First-principles data

L10 AlTi; PBE; DOS within ~0.2 eV of E_F 0.896 states/eV per atom; Fermi-surface average of v_F 3.702 10⁵ m/s
cubic TeZn, P = 1 GPa; PBEsol; bulk elastic modulus 57 GPa [lab value: TeZn (F-43m) at ambient pressure: bulk modulus 51 GPa]
bcc Nb, P = 5 GPa; GFN1-xTB (tight binding); volume per atom 18.3 Å^3/atom [lab value: Nb (Im-3m) at ambient pressure: volume 17.98 Å³/atom (diffraction)]
zinc-blende ZnSe (F-43m), -2.4% uniaxial strain along [001]; rev-vdW-DF2; computed direct gap E_g,dir 0.989 eV [lab value: ZnSe (F-43m): band gap 2.7 eV (p-type)]